DFT results

BaSnBi2, film with its surfaces parallel to the (001) planes, ca. 9 Å thick, in the ordered crystal's own setting, outermost Bi sites occupied by As / r²SCAN (remark: doubtful: the cells may differ in a second way, such as a distortion that only some of them made, so their differences needn't come from the stated change) / density of states within about 0.2 eV of the Fermi energy 0.516 states/eV per atom
TaPt (P4/mmm), (101) surface, 4.6 Å film / HSE (remark: doubtful) / density of states within about 0.2 eV of the Fermi energy 0.721 states/eV per atom
Hf10In3Sb3 (P-62m), Ga-for-In substitution, 1 in every 6 substituted / GGA-PBEsol / density of states within about 0.4 eV of the Fermi energy 0.623 states/eV per atom
Ba2Sn3O8 (C2/m) / GGA-PBEsol (remark: without LO-TO splitting) / highest phonon wavenumber at q = 0 (without LO–TO splitting) 594 cm⁻¹
CsRbAu2O2 (Immm) / B3LYP / cell volume per atom 27.7 Å³ per atom
Rb2OsF2Cl4 (C2/m), neutral F vacancy, 36-atom supercell / r²SCAN / mean radial displacement of the defect's first coordination shell (positive outward) 0.181 Å / largest displacement of a host atom 0.209 Å
HfTi2B4 (Immm), vanadium-for-Ti substitution, 1 in every 10 substituted / GGA-PBEsol / density of states within about 0.4 eV of the Fermi energy 0.333 states/eV per atom
Li2SeI6 (R-3), sheet, 3 layers / MS0 / ionization potential (IP) 6.58 eV
SrAgIn2 (R-3m) / optPBE-vdW / formation energy per atom -0.31 eV/atom
CrI3 (P-31m), neutral H interstitial, 24-atom supercell / r²SCAN0 (remark: doubtful) / calculated largest gap near E_F 0.875 eV / calculated E_LUMO − E_HOMO 0.875 eV [measured: undoped CrI3 (C2/m): optical gap 1.14 eV (single crystal, 300 K, transmittance and reflectance)]
Mg3Y4Bi (11-20) surface (R-3m), slab thickness = 5.3 Å / PET-OMAD-S (machine-learned potential) / surface energy per unit area 0.86 J m-2
Y2Pd2Ga3 (C2/m), neutral Pd antisite on the Y site, 28-atom supercell / GGA-PBEsol / density of states within about 0.4 eV of the Fermi energy 0.516 states/eV per atom
La4Y4Sc (100) surface (I4/mmm), slab thickness = 10.6 Å / vdW-DF / surface energy per unit area 1.08 J m-2
Y5ZrN6 (010) surface (C2/m), slab thickness = 15.3 Å / r²SCAN+SOC / WF 2.52 eV
Hg4SeTe3 (Pmn2_1), neutral Te vacancy (site 2 of 2), 32-atom supercell, referenced to the pure elements / GGA-PBEsol / formation enthalpy 1.37 eV
ScAu4 (I4/m) / r²SCAN / unit-cell parameter a 6.611 Å / c lattice constant 4.053 Å / density 15.62 g/cc / average nearest-neighbour interatomic distance 2.886 Å / closest atom–atom distance 2.882 Å
Y4Zr2As5P (Cm) / r²SCAN / density 5.759 g/cc / average nearest-neighbour interatomic distance 2.795 Å / unit-cell parameter a 20.89 Å / lattice parameter b 3.993 Å / c lattice constant 6.913 Å / angle between the a and c axes of the conventional cell 109.3 °
Ge7Si5C2 (R3m), neutral C self-interstitial, 42-atom supercell / DFT-LDA / density of states within about 0.4 eV of the Fermi energy 0.168 states/eV per atom
Nb8B3C (C2/m) / MACE-MPA-0 (machine-learned potential) / Voigt–Reuss–Hill shear modulus 46.89 GPa / Young's modulus (Voigt–Reuss–Hill average) 131.2 GPa / maximum zone-centre vibrational frequency of the computational cell 577.1 cm⁻¹ / excess enthalpy over a mechanical mixture of Pnnm Nb2C and Pnnm Nb2B -2.385 meV/atom / Poisson's ratio (Hill) 0.399 / longitudinal wave speed c_L in a polycrystal 6.081 km/s
monoclinic GaTe (C2/m), nanosheet, layer count 1 / r²SCAN+D3(BJ) / ionization potential (IP) 5.21 eV [measured: GaTe (C2/m): ionisation energy 4.95 eV]
Ga3Al2P3Sb2 (R3m), Si substituting for Sb (next to 4 Ga), 1 in 8 / r²SCAN / unit-cell parameter a 4.019 Å / c lattice constant 49.90 Å / average of the 4 shortest interatomic distances from the doping site 2.378 Å / relative change in volume per atom -1.722 %
La5PtZn4 (110) surface (P4/mmm), slab thickness = 10.4 Å / GGA-PBEsol (remark: doubtful: the cells may differ in a second way, such as a distortion that only some of them made, so their differences needn't come from the stated change) / surface energy per unit area 0.87 J m-2
Ba6Au3As2P (Immm) / r²SCAN (remark: doubtful) / m_h* (harmonic average over directions) 0.252 m_e
VSn (001) surface (I4/mmm), slab thickness = 22.3 Å / r²SCAN / calculated E_g 0.00 eV